DFT results

compound & symmetry & theory & result & lab value \\
\hline
Ce15B8N25 & No. 167 & PBEsol & a-axis lattice constant 13.954 Å; length of lattice vector c 20.648 Å & a = 14.5, c = 21.155 Å (diffraction) \\
Sm2Mn3Sb4S12 & C2/m & BLYP & V/N 26.8 Å³/atom & volume = 22.05 Å³/atom (293 K, diffraction) \\
rutile FeF2 & P42/mnm & revTPSS & Fe spin magnetic moment m_s 3.33 μ_B & ordered moment = 4 μB (for Fe, 23 K) \\
θ-Fe4Al13 & No. 12 & PBE & Fe spin magnetic moment m_s 0.00 μ_B & - \\